Compound  Symmetry  Case  Theory  Remark  Result  measured
PdLi2O2  C2, no. 5  -  MACE-MPA-0 (machine-learned potential)  -  enthalpy of formation -1.3 eV atom⁻¹  -
AlCNi3  Pm-3m, no. 221  ε_biax = -1.5% in the (001) plane  MACE-MPA-0 (machine-learned potential)  -  atomic volume 10 Å^3/atom  -
Ruddlesden-Popper SnSr2O4  I4/mmm, no. 139  (001) in-plane biaxial strain of +1.5%, no out-of-plane cell relaxation  HSE06@PBE  -  calculated band gap 3.9 eV  unstrained SnSr2O4 (Cmce): optical gap = 4.6 eV (roughly, at an unstated temperature, by optical absorption)
ZrAl2BaO6  R32, no. 155  at a pressure of 3 GPa  HSE06@PBE  -  calculated minimum vertical band gap 5.083 eV  -
RuZrN2  P4/mmm, no. 123  -  HSE06  -  calculated band gap 0.0 eV  -
ScInN2  P-3m1  -2.4% uniaxial strain along [0001]  PET-MAD-S 1.6 (machine-learned potential)  -  atomic volume 12 Å^3/atom  -
NbZrO4  P21212, no. 18  with the lattice vectors of ZrTiO4  PBE  doubtful: a missing or small moment may come from starting with too little spin, or none  mean density of states in a window of roughly ±0.4 eV centred on EF 0.508 states/eV per atom  -
ThTi2O6  C2/m  +3% uniaxial strain along [001]  SevenNet-l3i5 (machine-learned potential)  -  lowest zone-center optical phonon frequency (negative if imaginary) 100.0 cm⁻¹  -
ReWSe2Te2  P3m1, no. 156  -  PET-MAD-S 1.6 (machine-learned potential)  doubtful: it includes the strain energy of another functional's geometry  enthalpy of formation -0.1 eV atom⁻¹  -
Sc3GaN4  R-3m  -3.6% biaxial strain in the (0001) plane, other dimensions held  PBE  -  E_strain 49.67 meV atom⁻¹; mean biaxial stress (tension positive) -21.57 GPa  -
Zn3Pb3STe5  P3m1, no. 156  -  PBEsol  -  enthalpy of formation -0.3 eV atom⁻¹  -
Pd2AuBi  Fm-3m  -  SCAN  -  mean density of states in a window of roughly ±0.2 eV centred on EF 0.328 states/eV per atom; mean Fermi velocity ⟨vF⟩ 8.784 10⁵ m/s  -